In experiments on unstrained PbTiO3 (P4mm), the thermal conductivity is 2 W/(m K) (single crystal). r²SCAN predicts that tetragonal PbTiO$_3$ in #99 (+1% equibiaxial strain in (100)) has a lowest optical phonon frequency at Γ (imaginary shown as negative) of 97.75 cm⁻¹, a κ$_l$,avg (300 K) of 5.339 W/(m K), a lattice thermal conductivity κ$_⊥$ (normal to c) at 300 K of 6.213 W/(m K), a lattice thermal conductivity κ$_L$ along c at 300 K of 3.591 W/(m K) and a mean phonon thermal conductivity κ$_{ph}$ at 300 K, excluding phonon-isotope scattering of 5.352 W/(m K).
r²SCAN gives MoN$_2$ in #187 (at 16 GPa) a computed VBM–CBM gap of 1.15 eV.
rVV10 gives Y$_2$ZnFe$_3$ in #166 a magnetic moment of 0.67 Bohr magnetons per atom.
optB88-vdW gives CN in #58 (uniaxially strained by +1% along [010]) an E$_{strained}$ − E$_{unstrained}$ of 0.794 meV/atom and a uniaxial stress (+ tensile, − compressive) of 4.378 GPa.
LAK predicts that Sc$_2$GaN$_3$ in #71 (under biaxial strain of +2.4% in the (001) plane, other dimensions fixed) has a computed minimum direct band gap of 2.410 eV.
BLYP predicts that Sn$_4$Ge$_7$Si in #156 (-2% equibiaxial strain in (0001)) has a density of states within about 0.4 eV of the Fermi energy of 0.207 states/eV per atom and an average in-plane stress (σ$_{xx}$ + σ$_{yy}$)/2 (tensile > 0) of -1.997 GPa.
HSE predicts that CuAgBi in #186 (remark: without LO-TO splitting) has a maximum zone-center phonon frequency (no LO-TO splitting) of 154 cm⁻¹.
r²SCAN gives AlRhPdZn in #216 an average volume per atom of 13.6 Å^3/atom.
BEEF-vdW gives WMo$_5$Pt$_2$ in #115 an enthalpy of formation of -0.06 eV atom⁻¹.
In experiments on unstrained ZrIrSb (F-43m), the smallest direct gap is 1.9 eV (powder, diffuse reflectance). mBJ gives half-Heusler ZrIrSb (-1.2% equibiaxial strain in (001)) a computed minimum direct band gap of 2.028 eV.
PET-OMat-S (machine-learned potential) gives RbNaTeCl6 in P312 (-3.6% uniaxial strain along [1-100]) an average volume per atom of 34.8 Å^3/atom.
HSE predicts that Hf$_2$TiC$_3$ in #139 (keeping the Hf$_2$ZrC$_3$ lattice) has a computed VBM–CBM gap of 0.00 eV.
HSE gives Heusler HfPd$_2$Sn (-1.6% equibiaxial strain in (001)) a computed VBM–CBM gap of 0.00 eV.
r²SCAN gives HfCuSi$_2$ in #129 (-2.4% equibiaxial strain in (001)) an average volume per atom of 14.7 Å^3/atom.
r²SCAN gives RbCdClBr$_2$ in #11 (under biaxial strain of +1.5% in the (001) plane, other dimensions fixed) a lowest optical phonon frequency at Γ (imaginary shown as negative) of 36.88 cm⁻¹, a mean electronic dielectric constant ε$_∞$ of 2.982 and a mean long-wavelength refractive index of 1.727.
GGA-PBEsol gives MgZn$_2$S$_2$Se in #119 an average volume per atom of 21.4 Å^3/atom.